Computed values

crystal, space group, case, theory, result, measured
NaCl-type ScSb, -, (110) in-plane biaxial strain of -1%, PBE, volume 25 Å³ per atom, unstrained ScSb (Fm-3m): volume = 24.87 Å³/atom (diffraction)
zinc-blende InP, F-43m, -, PBE, shear modulus (Hill average) 31.43 GPa; Young's modulus (Hill average) 80.22 GPa; elastic constant C11 87.16 GPa; elastic constant C12 46.01 GPa; elastic constant C44 41.75 GPa; Poisson's ratio (Hill average) 0.276, "shear modulus = 34.3 GPa (isotropic average of measured elastic constants), Young's modulus = 86 GPa, C11 = 101.1 GPa (298 K), C12 = 57.6 GPa (single crystal, 298 K), C44 = 45.5 GPa, Poisson's ratio = 0.292 (isotropic average of measured elastic constants)"